Calculated properties

Compound & Space group & Case & Theory & Remark & Result & experiment \\
\hline
Ir$_{2}$PtNi & I$\bar{4}$m2 & under biaxial strain of +0.75% in the (001) plane & DFT-r2SCAN & - & lattice parameter along the a axis 3.815 Å; unit-cell parameter c 7.531 Å; crystallographic density D$_{x}$ 19.34 g/cc; average nearest-neighbor distance ⟨d$_{NN}$⟩ 2.680 Å; shortest bond length from Ni to its first coordination sphere 2.680 Å; maximum distance from Ni to its first-shell neighbors 2.698 Å & - \\
GaAlSb$_{2}$ & Pmc2$_{1}$ & - & MS1 & doubtful & average electron effective mass 0.10 m_0 & - \\
TeO$_{3}$ & P6$_{3}$22 & - & PBEsol+D3(BJ) & - & cell volume per atom 10.7 A^3/atom & TeO3 (R-3c): volume = 11.35 Å³/atom (diffraction) \\
SrThBr$_{6}$ & R$\bar{3}$ & - & DFT-PBEsol & - & cell volume per atom 36.6 A^3/atom & - \\